Calculated properties

At the HSE06 level, Al1 Ga1 N2 Y6 (Fm-3m) (under +2.25% shear between [110] and [001]) (remark: without LO-TO splitting) shows a maximum zone-center phonon frequency (no LO-TO splitting) of 441 cm⁻¹.

At the Stillinger-Weber (force field) level, Hg3SSeTe (Imm2) (remark: without LO-TO splitting) shows a maximum zone-center phonon frequency (no LO-TO splitting) of 333 cm⁻¹.

At the PBEsol level, ScRh3B2 (P6/mmm) (+1.5% shear strain between [0001] and [1-100]) (remark: without LO-TO splitting) shows a maximum zone-center phonon frequency (no LO-TO splitting) of 658 cm⁻¹.

At the r2SCAN level, Cu4 In1 Nb1 (F-43m) (remark: without LO-TO splitting) shows a maximum zone-center phonon frequency (no LO-TO splitting) of 319 cm⁻¹.

At the PBEsol level, In2 Pb1 Rb2 Sn1 (P4mm) (under +5.4% shear between [001] and [110]) (remark: without LO-TO splitting) shows a maximum zone-center phonon frequency (no LO-TO splitting) of 135 cm⁻¹.

At the GFN1-xTB (tight binding) level, Mo3 Se8 W1 (P-6m2) (ε_[11-20] = +1.5%, uniaxial) (remark: doubtful: it relaxed to a cell whose proportions differ from the given one's by over 8%; without LO-TO splitting) shows a maximum zone-center phonon frequency (no LO-TO splitting) of 299 cm⁻¹.

At the MACE-MPA-0 (machine-learned potential) level, P1 Rb1 Se3 (Immm) (remark: without LO-TO splitting) shows a maximum zone-center phonon frequency (no LO-TO splitting) of 443 cm⁻¹.

At the rVV10 level, O3 S1 (P2_1/c) (under +3% shear between [001] and [010]) (remark: without LO-TO splitting) shows a maximum zone-center phonon frequency (no LO-TO splitting) of 1429 cm⁻¹.

According to r2SCAN, Co4 Mn1 Sc1 (F-43m) (remark: without LO-TO splitting) has a maximum zone-center phonon frequency (no LO-TO splitting) of 362 cm⁻¹.

At the PBEsol level, F6 Ga1 Nb1 (P312) (remark: without LO-TO splitting) shows a maximum zone-center phonon frequency (no LO-TO splitting) of 650 cm⁻¹.

At the SevenNet-l3i5 (machine-learned potential) level, Ag2 Al2 S1 Te3 (C2) (under 1.5 GPa pressure) (remark: without LO-TO splitting) shows a maximum zone-center phonon frequency (no LO-TO splitting) of 390 cm⁻¹.

At the PBEsol level, Ag1 Ga1 Se3 Zn1 (Cm) (remark: without LO-TO splitting) shows a maximum zone-center phonon frequency (no LO-TO splitting) of 262 cm⁻¹.

According to HISS, Ag1 Al4 (I4/mmm) (remark: doubtful: the k-mesh, or the interpolation on it, may be too coarse; without LO-TO splitting) has a maximum zone-center phonon frequency (no LO-TO splitting) of 295 cm⁻¹.

At the PBEsol level, Al1 Fe1 Mn1 W1 (F-43m) (remark: without LO-TO splitting) shows a maximum zone-center phonon frequency (no LO-TO splitting) of 359 cm⁻¹.

According to HISS, Nb1 Si1 Y1 (P4/nmm) (remark: without LO-TO splitting) has a maximum zone-center phonon frequency (no LO-TO splitting) of 328 cm⁻¹.

At the MACE-MPA-0 (machine-learned potential) level, Al1 Cd1 Lu1 Se3 Te1 (P1) (remark: without LO-TO splitting) shows a maximum zone-center phonon frequency (no LO-TO splitting) of 314 cm⁻¹.

According to rVV10, As1 Bi1 Se3 (R3m) (remark: without LO-TO splitting) has a maximum zone-center phonon frequency (no LO-TO splitting) of 199 cm⁻¹.

At the PBEsol level, N3 V2 Zr1 (R32) (remark: without LO-TO splitting) shows a maximum zone-center phonon frequency (no LO-TO splitting) of 704 cm⁻¹.

According to Stillinger-Weber (force field), Cd2 S1 Se2 Zn1 (P3m1) (remark: without LO-TO splitting) has a maximum zone-center phonon frequency (no LO-TO splitting) of 419 cm⁻¹.

As measured, unstrained NbS2 (3-layer polytype, R3m) has a highest zone-centre phonon of 450 cm⁻¹ (Raman spectroscopy). According to rVV10, 3R-NbS2 (under +1.5% shear between [11-20] and [1-100]) (remark: without LO-TO splitting) has a maximum zone-center phonon frequency (no LO-TO splitting) of 370 cm⁻¹.

According to r2SCAN, Ga3 La1 Ni1 (I4mm) (remark: without LO-TO splitting) has a maximum zone-center phonon frequency (no LO-TO splitting) of 237 cm⁻¹.

At the r2SCAN level, Ge1 O4 Si1 (Cmmm) (remark: without LO-TO splitting) shows a maximum zone-center phonon frequency (no LO-TO splitting) of 906 cm⁻¹.

According to PET-OMat-S (machine-learned potential), Y2LaSi6 (P6/mmm) (remark: without LO-TO splitting) has a maximum zone-center phonon frequency (no LO-TO splitting) of 424 cm⁻¹.

At the PBEsol level, Pb2ZnSn3S6 (C2/m) (remark: without LO-TO splitting) shows a maximum zone-center phonon frequency (no LO-TO splitting) of 339 cm⁻¹.